Computed values

NaGaTeSe in No. 9
functional: r2SCAN+rVV10
atomic volume: 28.7 Å³/atom

YThS2 in No. 166
functional: DFT (PBEsol)
atomic volume: 21.4 Å³/atom

Pd2BiSb in No. 187
functional: DFT (PBEsol)
atomic volume: 21.1 Å³/atom

RbAu5 in P6/mmm
functional: r2SCAN+rVV10
atomic volume: 21.5 Å³/atom
measured: volume 21.29 Å³/atom (diffraction)